DFT results

monoclinic Ir₃SiGe (P2/m, No. 10), (1+1) SL by r2SCAN -> volume per atom 14.8 Å3/atom
tetragonal BaSr₂Mg (P4mm, No. 99) by OFR2 -> volume per atom 47.3 Å3/atom
tetragonal scandium(III) nitride (ScN) (P4₂/mnm, No. 136) by HSE06 -> volume per atom 14.8 Å3/atom; vs experiment: ScN (Fm-3m): volume 11.46 Å³/atom (diffraction)
orthorhombic V₁₀PtRh (Pmma, No. 51), (2+2) SL by r2SCAN -> volume per atom 13.3 Å3/atom